Simulation summary

optB88-vdW predicts that a sheet of AsSbSeTe2 has an E_form of -0.04 eV per atom. r²SCAN+SOC gives InGaAsBi [R3m] a volume of 30.3 Å3/atom. In the lab, unstrained GaP (F-43m) shows a smallest direct gap of 2.8 eV. PBE+D3 gives zincblende GaP (-2% [110] uniaxial strain) a calculated E_g^dir of 1.690 eV. DFT (PBEsol) predicts that GaBAsSb [P3m1] has a mean density of states in a window of roughly ±0.2 eV centred on E_F of 0.407 states/eV per atom and an average Fermi velocity of 8.336 10⁵ m/s. When GaAlO3 (alloy, R-3c) is measured, the band gap is 6.45 eV (film, XPS energy-loss onset). PBE0@PBE predicts that GaAlO3 [R3c] (-0.75% biaxial strain in the (10-10) plane) has a calculated E_g^dir of 6.602 eV. SevenNet-0 (machine-learned potential) predicts that a sheet of Cu2Sb2Se5 (-1% biaxial strain in its plane) has a strain-induced change in total energy of 1.060 meV/atom and an avg. in-plane σ_2D (tension > 0) of -1.188 N/m. DFT (PBEsol) predicts that MoSb2 [Pnnm] (-0.8% biaxial strain in the (001) plane) has a mean density of states in a window of roughly ±0.2 eV centred on E_F of 0.772 states/eV per atom, a strain-induced change in total energy of 2.176 meV/atom and an average in-plane normal stress (+ tensile, − compressive) of -1.930 GPa. PBEsol+D3(BJ) gives Na₂HCl [R-3m] ((0001) plane strained biaxially by -2.4%) a lowest zone-centre optic mode frequency (negative when imaginary) of 147.2 1/cm and a mean clamped-ion dielectric constant of 2.925. DFT (PBEsol) gives IrPtCo₂Cu₂ [P3m1] a magnetic moment per atom of 0.62 μ_B/atom. DFT (PBEsol) predicts that YAlN₂ [P4/mmm] has a Debye temperature from elastic constants of 760.1 K. rev-vdW-DF2 predicts that Nb₂WMoS₈ [P-6m2] (+1% [11-20] uniaxial strain) has a volume of 18.7 Å3/atom. PBE+U gives Ni₄Pb₂O₉F₂ [C2/m] a volume of 11.8 Å3/atom. PBE+D3(BJ) predicts that HfPtSe4 [C2/m] has a volume of 22.7 Å3/atom. rSCAN gives GeC [Pm] a mean density of states in a window of roughly ±0.4 eV centred on E_F of 0.196 states/eV per atom. DFT (PBE) predicts that HfSi₃CGe₃ [Pmm2] has a calculated E_gap of 0.00 eV. HSEsol predicts that In₂VPO₈ [Amm2] ((001) plane strained biaxially by +3.6%) has a calculated E_g^dir of 4.391 eV. B3LYP predicts that trirutile-type Li₂TiF₆ (-1% [100] uniaxial strain) has a calculated E_g^dir of 6.817 eV. rev-vdW-DF2 gives W₂Mo₂Se₇Te [Pm] ((100) plane strained biaxially by +1.5%) a calculated E_g^dir of 1.255 eV. DFT (PBE) predicts that GaAlN2 [P3m1] (-1.5% biaxial strain in the (11-20) plane) (remark: without LO-TO splitting) has a highest phonon wavenumber at q = 0 (without LO–TO splitting) of 706 1/cm. MACE-MPA-0 (machine-learned potential) gives MnAl₂Te₄ [I-42m] (under +1.8% shear between [001] and [100]) a strain-induced change in total energy of 0.628 meV/atom and a τ_shear of 0.345 GPa. DFT (PBEsol) predicts that SnGe₉ [R3m] (remark: doubtful) has a mean density of states in a window of roughly ±0.2 eV centred on E_F of 0.048 states/eV per atom. DFT (PBE) predicts that V₆PdSi [Pm-3] has an E_form of -0.28 eV per atom. GW (G₀W₀@PBE) predicts that zincblende SiGe [F-43m] ((001) plane strained biaxially by -0.75%) has a calculated E_g^dir of 2.213 eV. DFT (LDA) predicts that TiHfC2 [R3m] has an E_form of -0.17 eV per atom.